DFT results

hexagonal YNbSe4 (P-6m2), Nb_Y^{0}, 24 atoms/cell by PBE+D3(BJ) (remark: doubtful) -> near-Fermi-level density of states (DOS, window half-width ≈ 0.4 eV) 0.687 states/eV per atom
Ti3CN2 (P-3m1), B substituting for N, 12.5% B by r²SCAN -> cell parameter a 3.030 Å, c 7.418 Å, average distance from the dopant site to its 6 nearest neighbors 2.156 Å, change in average atomic volume 1.415 %
monoclinic ordered Sn0.125Ge0.625Si0.25 (Cm), In_Ge (site 2 of 3), 20% In doping by rSCAN -> near-Fermi-level density of states (DOS, window half-width ≈ 0.4 eV) 0.311 states/eV per atom
trigonal HfSnSe4 (P-3m1), Cl_Se (next to 3 Hf), site fraction 1/16 by PBE+D3(BJ) (remark: doubtful) -> total spin magnetic moment of the cell 0.332 Bohr magnetons, highest spin moment of any atom 0.055 Bohr magnetons
Ta2V2CN3 (Fmm2) by GGA-PBE -> average distance d_avg from C to the 6 nearest atoms 2.172 Å
CsCl-type PtAl, (110) slab, film thickness 8.7 Å by GGA-PBE -> theoretical band gap 0.00 eV; vs expt.: bulk PtAl (P213): band gap 0 eV (a metal, no gap)
TlGaSeTe (P-3m1) by LDA -> near-Fermi-level density of states (DOS, window half-width ≈ 0.2 eV) 0.152 states/eV per atom
orthorhombic SnGeSi2O8 (Imm2) by GGA-PBE -> hole effective mass (harmonic mean over directions) 1.387 mₑ
tetragonal In2GaP3 (I-4m2), (100) slab, film thickness 4.0 Å by HSE06@PBE -> ionization potential 5.76 eV
C49 ZrSi2, (001) slab, film thickness 5.5 Å by GGA-PBEsol -> surface energy γ 1.85 J/m2
orthorhombic PbF2 (Immm), O_F, 12.5% O doping, +1.6% biaxial strain in the (110) plane by GGA-PBEsol -> total spin magnetic moment of the cell 1 Bohr magnetons, highest spin moment of any atom 0.382 Bohr magnetons
TiSiO4 (I-4m2), neutral Ti interstitial, under -1.5% of biaxial strain in the (001) plane (on the ordered crystal's own axes), 24-atom cell by GGA-PBE -> maximum host-atom displacement Δr_max 0.541 Å
monoclinic Li2CrO3 (C2/c), (001) slab, film thickness 4.7 Å by PBE+U -> magnetic moment per atom 0.33 μB per atom
orthorhombic W2MoSi6 (Fmmm) by GGA-PBE -> near-Fermi-level density of states (DOS, window half-width ≈ 0.2 eV) 0.083 states/eV per atom, Hill-averaged shear modulus GH 186.9 GPa, VRH Young's modulus 434.3 GPa
cubic Ti12AlIn3N4 (Im-3m) by GGA-PBE -> ΔEf -0.89 eV per atom
TiRe, film with its surfaces parallel to the (010) planes, ~9 Å thick ({110} of the parent cubic lattice) by GGA-PBE -> work function 4.78 eV